Calculated properties

With PBE+D3(BJ), we obtain for ScNbN2I2 (space group P-6m2) (-0.5% uniaxial strain along [0001]) an a of 3.548 Å, a c of 10.63 Å, a calculated density of 6.014 g/cm3, a mean NN distance of 2.277 Å, a shortest I–neighbor distance in the first coordination shell of 2.848 Å and a longest I bond length in the first coordination shell of 2.848 Å.
With PBEsol, we obtain for fcc cobalt (10 GPa) a mean atomic volume of 10.1 Å3/atom. When Co (Fm-3m) at ambient pressure is measured, the volume is 11.13 Å³/atom (291 K, diffraction).